RbEuS2 (R-3m): theory against experiment

Volume. Calculations give 28.49 Å³/atom with r2SCAN+rVV10, 29.36 Å³/atom with DFT-PBE, 29.06 Å³/atom with DFT (r2SCAN), 27.74 Å³/atom with DFT-PBEsol, 29.49 Å³/atom with PET-OMat-S (machine-learned potential) and 30.1 Å³/atom with MACE-MPA-0 (machine-learned potential). In the lab it is 28.12 Å³/atom (293 K, diffraction).

Lattice constant a. Calculations give 4.129 Å with DFT-PBEsol. In the lab it is 4.119 Å (α-NaFeO2 type, X-ray diffraction).

Lattice constant c. Calculations give 22.55 Å with DFT-PBEsol. In the lab it is 22.84 Å (α-NaFeO2 type, X-ray diffraction).